hexagonal Ba3As2Sb [#189] (-3.6% biaxial strain in the (10-10) plane) was studied in MGGAC, where its computed minimum direct energy gap equals 1.199 eV.

monoclinic SeBr3 [#8] (at 2 GPa) was studied in rev-vdW-DF2, where its computed minimum direct energy gap equals 1.262 eV.

Within DD-r2SCANH, tetragonal ZrGeO4 (zirconium orthogermanate) [#141] is found to have a computed minimum direct energy gap of 7.108 eV.

tetragonal AgPbSeF [#129] (+1% biaxial strain in the (001) plane) was studied in r2SCAN, where its computed minimum direct energy gap equals 1.932 eV.

Within HSE06, trigonal RbMgBiCl6 [#149] is found to have a computed minimum direct energy gap of 5.117 eV and a median ħω of optical transitions of 10.04 eV.

Within HSE06+D3(BJ), monoclinic C7H8N4Se [#4] is found to have a computed minimum direct energy gap of 3.295 eV and a hole effective mass mh* harmonically averaged over directions of 4.071 mₑ.

Within HSE06, Pb5CdSe3Te3 [P3m1] is found to have a computed minimum direct energy gap of 1.012 eV and a hole effective mass mh* harmonically averaged over directions of 0.207 mₑ.

Experiment gives unstrained Al4SiC4 (hexagonal wurtzite-type Al4SiC4, P63mc) a smallest direct gap of 3.2 eV (phase modulated spectroscopic ellipsometry). Al4SiC4 [P63mc] (-1% uniaxial strain along [0001]) was studied in PBEsol, where its computed minimum direct energy gap equals 1.674 eV.

Within HSEsol, epsilon-tellurium(IV) iodide (+2.4% biaxial strain in the (001) plane) (remark: doubtful: the step to a band edge, which was taken from another method's bands, may not hold here) is found to have a computed minimum direct energy gap of 2.586 eV.

Within HSE06, rhombohedral Ba2AuN [#160] is found to have a computed minimum direct energy gap of 1.405 eV.

Within HLE17, monoclinic SeOCl2 [#11] (at 2 GPa) is found to have a computed minimum direct energy gap of 3.359 eV.

Within LDA, trigonal Cs2NiTeO6 [#164] (at 8 GPa) is found to have a computed minimum direct energy gap of 1.690 eV.

Within M06-HF, hexagonal MgPtO3 [#182] is found to have a computed minimum direct energy gap of 10.78 eV.

Within HSE06, rhombohedral GaAl4N2P3 [#160] is found to have a computed minimum direct energy gap of 0.455 eV.

tetragonal C2HgN2 [#122] (+1.5% shear strain between [110] and [001]) was studied in r2SCAN+D3(BJ), where its computed minimum direct energy gap equals 5.168 eV.

monoclinic ordered CaBiO2I0.25Br0.75 [#8] was studied in vdW-DF-C09, where its computed minimum direct energy gap equals 3.277 eV.